crystal, space group, system, method, remark, result, experiment
monoclinic Ag2 O4 Si1 Zn1, Pc, "+1% uniaxial strain along [001], other dimensions held", r2SCAN+D3(BJ)-ATM, -, theoretical smallest direct gap 1.155 eV, -
TaNO, C2/m, -, DD-RSH-CAM, -, theoretical smallest direct gap 4.059 eV, "smallest direct gap = 2.59 eV (powder, optical)"
tetragonal As1 B4 P2 Sb1, P-4m2, -, HSE06, -, theoretical band gap 1.37 eV, -
orthorhombic Ca2RhAgGa intermetallic, Imm2, -, HSE06, -, theoretical band gap 0.00 eV, -
monoclinic Co1 Cu2 Se2 Si1 Te2, C2, -, r²SCAN, not the ground state, mean distance from the Co site to its 4 nearest neighbours 2.516 Å, -
triclinic Al1 Au2 Cd1 Ga1 S8 Zn3, P1, -, r²SCAN, -, electron effective mass 0.24 m_e, -
trigonal LaAgCdSb2 (lanthanum silver cadmium antimonide), P3m1, at 3 GPa, r²SCAN, -, volume 27.4 Å³/atom, -
Fr2PdH6, Fm-3m, at 2 GPa, r²SCAN, -, lattice constant a 8.819 Å; density 5.409 g/cm³; mean distance to the nearest neighbour 1.969 Å; shortest distance from H to its first shell of neighbours 1.625 Å; longest distance from H to its first shell of neighbours 1.625 Å; change in volume -11.18 %, -
LiSr2CuO4, P4/mmm, -, r2SCAN+rVV10, -, theoretical band gap 0.58 eV, -
tetragonal FeIn3 intermetallic, P4_2/mnm, -, BEEF-vdW, -, volume 22.0 Å³/atom, -
monoclinic ordered Sn0.5Si0.375Ge0.125, Cm, -, r²SCAN, -, highest zone-centre vibration of the computed cell 432.2 cm⁻¹; energy of mixing from SnGe and SnSi in the P-6m2 structure 2.398 meV/atom, -
monoclinic Pt2InF8 (platinum indium fluoride), C2/m, -, r²SCAN, -, lattice constant a 8.441 Å; lattice constant b 6.956 Å; lattice constant c 5.797 Å; density 6.505 g/cm³; mean distance to the nearest neighbour 1.979 Å; β of the conventional cell 99.82 °, -